Computed values

formula & space group & case & measured & theory & remark & result \\
\hline
CaTaB$_{4}$ & P6/mmm, No. 191 & - & - & DFT-PBE & - & ρ 7.02 g/cm³; decomposition energy (negative if stable) -14 meV atom⁻¹; cohesive energy 6.39 eV per atom; total DOS at the Fermi energy 0.31 per eV per atom \\
NaBa$_{2}$NCl$_{2}$ & P-3m1, No. 164 & - & - & r²SCAN+rVV10 & - & total magnetic moment per atom 0.00 μB/atom \\
SrSi$_{2}$ & P-3m1, No. 164 & - & - & DFT-PBE & - & total magnetic moment per atom 0.00 μB/atom \\
Fr$_{2}$Rb$_{2}$V$_{3}$F$_{10}$ & I4/mmm, No. 139 & - & - & r²SCAN+U & - & formation energy per atom -3.02 eV per atom \\
Mn2GeO6 & P42/mnm & - & - & r²SCAN+U & - & mean atomic volume 9.3 Å^3/atom \\
CsGaH$_{2}$ & Cmcm, No. 63 & - & - & hybrid DFT (HSE06) & - & calculated E$_{g}$ 1.50 eV \\
NaMgP & P4/nmm, No. 129 & - & - & hybrid DFT (HSE06) & - & calculated E$_{g}$ 2.43 eV \\
FeNiP & I-4m2, No. 119 & - & - & DFT (r2SCAN) & - & total magnetic moment per atom 0.00 μB/atom \\
CoNi$_{5}$ & R32, No. 155 & - & - & DFT (r2SCAN) & - & maximum local magnetic moment 2.08 μB; spontaneous magnetization 1.03 T; magnitude of the spin polarisation P at the Fermi energy 77 %; magnetic energy difference ΔE = E$_{other}$ − E$_{FM}$ (lowest-energy other order) 64 meV per magnetic atom \\
Y$_{6}$NiAl$_{2}$ & Fm-3m, No. 225 & - & - & DFT (r2SCAN) & - & calculated E$_{g}$ 0.00 eV \\
MnPd$_{2}$F$_{6}$ & P-31m, No. 162 & element: Pd & - & r²SCAN+U+V (U and V by linear response) & - & highest r2SCAN+U+V on-site magnetic moment 4.26 μB \\
Zr$_{5}$Mn$_{5}$Si$_{5}$H$_{3}$ & Pmmn, No. 59 & - & - & DFT (r2SCAN) & - & total magnetic moment per atom 0.00 μB/atom \\
BaInHO$_{2}$ & P4/mmm, No. 123 & - & - & hybrid DFT (HSE06) & - & calculated E$_{g}$ 2.03 eV \\
SrNiTeO$_{6}$ & R3, No. 146 & element: Li & - & derived from the filling of voids (a learned potential's choice of filling) & - & Li insertion capacity 71 mAh/g \\
Ir$_{3}$PSe$_{4}$ & Cc, No. 9 & - & - & HSE06+D3 & - & mean atomic volume 17.0 Å^3/atom \\
Hg$_{3}$FeF$_{6}$ & R32, No. 155 & - & - & r²SCAN+U & - & formation energy per atom -1.72 eV per atom \\
Cr$_{5}$O$_{8}$ & C2/m, No. 12 & double counting: following, kelvin: 600 & - & PBEsol+DMFT at 600 K & - & share of the density of states projected onto magnetic ions at the poorer gap edge in dynamical mean-field theory (0 if there is no gap or a wide band sets it) 0.0 %; DMFT lasting moment m averaged over the Cr sites 2.6 μB \\
LaVO$_{3}$ & C2/c, No. 15 & - & LaVO3 (distorted perovskite, Pnma): ordered moment = 1.3 μB (for V, neutron scattering) & r²SCAN+U+rVV10 & - & maximum local magnetic moment 1.45 μB; spontaneous magnetization 0.00 T; magnetic energy difference ΔE = E$_{other}$ − E$_{FM}$ (lowest-energy other order) -27 meV per magnetic atom \\
AgCoCl$_{3}$ & C222$_{1}$, No. 20 & - & - & r²SCAN+rVV10 & - & maximum local magnetic moment 2.47 μB; spontaneous magnetization 0.00 T; magnetic energy difference ΔE = E$_{other}$ − E$_{FM}$ (lowest-energy other order) -16.6 meV per magnetic atom \\
MnV$_{5}$O$_{6}$ & P-3m1, No. 164 & - & - & r²SCAN+U & - & mean atomic volume 10.2 Å^3/atom \\
MnFeCl6 & P31 & - & - & r²SCAN+U+rVV10 & - & formation energy per atom -1.07 eV per atom \\
Mg$_{2}$NbN$_{3}$ & Cc, No. 9 & - & - & DFT (r2SCAN) & - & ε$_{elec}$ from r2SCAN 7.52 \\
holmium orthoferrite (HoFeO$_{3}$) & - & - & saturation moment per atom = 0.0082 μB (orthoferrite, in a saturating field, weak ferromagnetic moment of canted antiferromagnet) & r²SCAN+U & 4f moments left out & total magnetic moment per atom 0.00 μB/atom \\
RbCu$_{2}$I$_{3}$ & Cmcm, No. 63 & - & - & an optimally tuned hybrid (PBE-based, with a spin-orbit correction) & - & calculated smallest vertical gap minus fundamental gap at the optimally tuned hybrid level 0.00 eV \\
C15 LaMg$_{2}$ & Fd-3m, No. 227 & - & - & DFT (r2SCAN) & - & formation energy per atom -0.15 eV per atom \\
Ni$_{2}$MnGa & Fm-3m, No. 225 & - & saturation moment per atom = 1.05 μB & DFT (r2SCAN) & - & total magnetic moment per atom 1.19 μB/atom \\
LiMn$_{2}$AgSb$_{2}$ & P4$_{2}$22, No. 93 & - & - & DFT (r2SCAN) & - & mean atomic volume 22.7 Å^3/atom \\
Cd$_{2}$FeOCl$_{5}$ & C2/m, No. 12 & - & - & r²SCAN+U & - & calculated minimum direct band gap 2.57 eV \\
KTaSe$_{3}$ & R3m, No. 160 & - & - & DFT (r2SCAN) & - & mean atomic volume 27.3 Å^3/atom \\
KBe$_{2}$(BO$_{3}$)F$_{2}$ & R32, No. 155 & - & - & r²SCAN+rVV10 & - & formation energy per atom -3.07 eV per atom \\
FeVF$_{8}$ & P2$_{1}$, No. 4 & - & - & r²SCAN+U & - & formation energy per atom -2.72 eV per atom \\
HeSiO2 & P-4m2 & - & - & PBE0 & - & mean atomic volume 15.8 Å^3/atom \\